Formula  Symmetry  Case  experimental value  Theory  Result
B2 MgAu  -  -  -  PW91  N(E) within ~0.2 eV of EF 0.280 states/eV per atom; average vF 13.71 10⁵ m/s; modulus of rigidity (Hill average) 41.41 GPa; polycrystalline Young's modulus (Hill) 109.0 GPa; elastic stiffness constant C11 127.8 GPa; intraband plasma frequency ωp (isotropic average) 8.860 eV
NiPd  R3̄m, No. 166  -  -  LDA  N(E) within ~0.2 eV of EF 1.630 states/eV per atom; average vF 2.923 10⁵ m/s; maximum site-projected spin moment 0.769 μ_B
CdSn₃S₄  P4mm, No. 99  at 2 GPa  -  rev-vdW-DF2  N(E) within ~0.2 eV of EF 0.170 states/eV per atom
CsBaSb₄  Pm, No. 6  +1% biaxial strain in the (100) plane, other dimensions held  -  PBE  N(E) within ~0.2 eV of EF 0.310 states/eV per atom; energy difference ΔE with respect to the unstrained lattice 1.086 meV/atom; mean biaxial stress (tension positive) 0.423 GPa
InLiO  P4/mmm, No. 123  -2.25% biaxial strain in the (001) plane, other dimensions held  -  LDA+SOC  N(E) within ~0.2 eV of EF 0.151 states/eV per atom; average vF 7.710 10⁵ m/s
Ni  Im3̄m, No. 229  -  Ni (Fm-3m): ordered moment = 0.6 μB (for Ni, reduced to saturation at 0 K)  PBEsol  N(E) within ~0.2 eV of EF 1.808 states/eV per atom; average vF 2.517 10⁵ m/s; near-EF spin polarization -57.61 %; maximum site-projected spin moment 0.554 μ_B
fluorite-type CoSi₂  Fm3̄m, No. 225  +1.5% biaxial strain in the (001) plane  -  r2SCAN  N(E) within ~0.2 eV of EF 0.329 states/eV per atom; average vF 7.754 10⁵ m/s
Co₂PdNiGe₄  Pm, No. 6  on the lattice of Pt2PdNiGe4  -  PBEsol  N(E) within ~0.2 eV of EF 0.471 states/eV per atom
CuS₂  Cmcm, No. 63  at 20 GPa  -  LDA  N(E) within ~0.2 eV of EF 0.401 states/eV per atom
PtGe₂  Pnnm, No. 58  +1% biaxial strain in the (100) plane  -  optB88-vdW  N(E) within ~0.2 eV of EF 0.387 states/eV per atom
MgCu2-type Pt₂Y  -  -  -  PBEsol  N(E) within ~0.2 eV of EF 0.550 states/eV per atom
La₃Ga  Pm3̄m, No. 221  -  -  PBE  N(E) within ~0.2 eV of EF 1.355 states/eV per atom; average vF 3.087 10⁵ m/s
Nb₂CS MAX phase  -  -  -  PBE  N(E) within ~0.2 eV of EF 0.416 states/eV per atom
ScCl  R3̄m, No. 166  -  -  r²SCAN+rVV10  N(E) within ~0.2 eV of EF 1.553 states/eV per atom; average vF 1.148 10⁵ m/s
ReCuZnAl  P4mm  at 8 GPa  -  RPBE  N(E) within ~0.2 eV of EF 0.728 states/eV per atom; average vF 4.256 10⁵ m/s
ZrPtSi₂  Pmc2₁, No. 26  -  -  rSCAN  N(E) within ~0.2 eV of EF 0.469 states/eV per atom
MoNbS₃Se  Pm, No. 6  -  -  rVV10  N(E) within ~0.2 eV of EF 0.516 states/eV per atom
PdPtSbAs  P3m1, No. 156  -  -  PBE  N(E) within ~0.2 eV of EF 0.573 states/eV per atom; average vF 5.944 10⁵ m/s
WReO₆  -  2D form, -1% biaxial strain in its plane  -  PBEsol  N(E) within ~0.2 eV of EF 0.229 states/eV per atom; energy difference ΔE with respect to the unstrained lattice 4.052 meV/atom; average in-plane stress σ2D (+ tensile, − compressive) -3.543 N/m
MoReS₂Se₂  Cm, No. 8  +0.8% biaxial strain in the (100) plane  -  PBE  N(E) within ~0.2 eV of EF 0.442 states/eV per atom
cubic CaVO3  Pm-3m  at 3 GPa  -  PBE+U  N(E) within ~0.2 eV of EF 0.265 states/eV per atom; near-EF spin polarization 100 %
Ti₂CoCu  P4/mmm, No. 123  +2% uniaxial strain along [100], other dimensions held  -  r2SCAN  N(E) within ~0.2 eV of EF 1.091 states/eV per atom; average vF 2.540 10⁵ m/s; energy difference ΔE with respect to the unstrained lattice 4.085 meV/atom; σ_uniaxial (tensile > 0) 4.743 GPa
TaMoN  P4/nmm, No. 129  -  -  r2SCAN  N(E) within ~0.2 eV of EF 0.252 states/eV per atom
Ni₂ReSn  Fm3̄m, No. 225  on the lattice of Ni2MnSn  -  WC  N(E) within ~0.2 eV of EF 1.154 states/eV per atom; average vF 2.178 10⁵ m/s; near-EF spin polarization -13.32 %; maximum site-projected spin moment 0.620 μ_B